rock-salt ZnO [Fm-3m] by GGA-PBEsol (remark: doubtful: two programs disagree under PBEsol) → mean phonon thermal conductivity κ$_{ph}$ at a temperature of 300 K 9.612 W/(m K), κ$_l$,avg (300 K, no isotope scattering) 9.737 W/(m K) [experimental value: ZnO (P63mc): thermal conductivity = 60 W/(m K) (300 K)]
ScLiO$_2$ [#166] by PET-OMat-S (machine-learned potential) (remark: doubtful: the cell is unstable against strain in DFT) → C11 215.6 GPa, C12 63.76 GPa, C13 36.92 GPa, C33 286.2 GPa, C44 -17.09 GPa